compound & space group & system & functional & result & lab value \\
\hline
IrTa9S20 & P-1 & - & r2SCAN+rVV10 & heat of formation -1.11 eV per atom & - \\
Ba$_{8}$Ag$_{7}$SnTe$_{8}$F$_{8}$ & F222, no. 22 & - & r2SCAN+rVV10 & calculated density 6.45 g/cm^3; formation energy ΔE$_{cp}$ relative to the most competing phases 66 meV per atom; cohesive energy E$_{c}$ 4.33 eV per atom & - \\
Ta4GeB & P4/nbm & - & r2SCAN & heat of formation -0.43 eV per atom & - \\
Hg2SeS & P3121 & - & r2SCAN+rVV10 & Wulff-averaged surface energy 0.35 J m-2; Wulff area fraction of the main facet family 47 %; equilibrium morphology flatness 1; equilibrium crystal shape (ECS) elongation 1.34; sphericity of the Wulff shape 0.91; energy of formation for a particle 5 nanometres in size -0.170 eV per atom & - \\
Ra$_{2}$ZrS$_{4}$ & I4/mmm, no. 139 & (001) surface plane & r2SCAN & surface energy 0.35 J m-2 & - \\
Al$_{2}$SiTe & I$\bar{4}$2d, no. 122 & - & r2SCAN+rVV10 & calculated density 3.32 g/cm^3; formation energy ΔE$_{cp}$ relative to the most competing phases 41 meV per atom; cohesive energy E$_{c}$ 3.88 eV per atom & - \\
Ag$_{16}$ScGa$_{15}$Se$_{24}$S$_{8}$ & P1, no. 1 & (1$\bar{1}$0) surface plane & r2SCAN & surface energy 0.42 J m-2 & - \\
Al2SiO5 & Cmcm & - & HSE06 & calculated energy band gap 7.66 eV & Al2SiO5 (Pnma): band gap = 9.1 eV (single crystal, XPS valence edge plus core-level electron energy loss onset) \\